cubic TcRb3H6 [#225] | r2SCAN | calculated E_gap: 0.00 eV
cubic Cu4RhNb [#216] | r²SCAN-L | atomic volume: 12.9 A^3/atom
monoclinic BaO4 [#15] | optB86b-vdW (remark: doubtful: it includes the strain energy of another functional's geometry) | formation energy: -1.31 eV per atom
orthorhombic Cd4AsSe2I [#40] | r2SCAN | atomic volume: 31.2 A^3/atom
orthorhombic IrBaK2O5 [#71] | SG4 | density of states within about 0.2 eV of the Fermi energy: 0.712 states/eV per atom
hexagonal Nb3Ti3Ge2Si [#189] | SevenNet-0 (machine-learned potential) | lowest optical-branch frequency at the BZ center (negative for an imaginary mode): 94.18 1/cm
orthorhombic Pt3Ti [#59] | PBEsol | atomic volume: 14.8 A^3/atom; vs observed: Pt3Ti (P-3m1): volume 14.61 Å³/atom (diffraction)
tetragonal AuPt4Mn5 [#123], spin polarization neglected | PBEsol | density of states within about 0.4 eV of the Fermi energy: 1.745 states/eV per atom | energy difference ΔE with respect to the ferromagnetically initialised state: 471.8 meV per Mn atom